Sn3Ir4NiLa2 [P-4m2] by r²SCAN → cell volume per atom 20.9 Å^3/atom
BiRhBa3 [Pm-3m] by r2SCAN+rVV10 → cell volume per atom 38.5 Å^3/atom
Mn3TeO8 [Cmc21] by r2SCAN+U → cell volume per atom 11.5 Å^3/atom
SnTl3Ca4 [P4/mmm] by r²SCAN → cell volume per atom 28.6 Å^3/atom
GaRuFeTa [F-43m] by r²SCAN → cell volume per atom 13.7 Å^3/atom
BaLiB9O15 [R3c] by r²SCAN → cell volume per atom 11.5 Å^3/atom; vs experiment: volume = 11.54 Å³/atom (diffraction)
Rb4SeS [P4/mmm] by r2SCAN+rVV10 → cell volume per atom 40.2 Å^3/atom
KBaI3 [Cmcm] by r2SCAN+rVV10 → cell volume per atom 46.5 Å^3/atom
PtMnSb6 [C2/m] by r2SCAN+rVV10 → cell volume per atom 26.1 Å^3/atom
Pd2CaBaP2 [P-3m1] by r²SCAN → cell volume per atom 22.1 Å^3/atom
Zn3Ag2Gd [P6/mmm] by r²SCAN → cell volume per atom 18.1 Å^3/atom
LaCa [P-3m1] by r²SCAN → cell volume per atom 41.1 Å^3/atom